TiSSe [I2₁2₁2₁], +2% uniaxial strain along [010]
functional: GFN1-xTB (tight binding)
remark: doubtful: it relaxed to a cell whose proportions differ from the given one's by over 8%
volume per atom: 23.6 Å^3/atom

trigonal BaSi₂ [P3̄m1], -0.8% uniaxial strain along [11-20]
functional: DFT (r2SCAN)
volume per atom: 25.4 Å^3/atom
experimental value: unstrained BaSi2 (P-3m1): volume 25.20 Å³/atom (diffraction)

LiTiCoSn [F4̄3m]
functional: DFT (r2SCAN)
volume per atom: 14.0 Å^3/atom

WCo₄Pd₄ [Cm]
functional: DFT (r2SCAN)
volume per atom: 13.3 Å^3/atom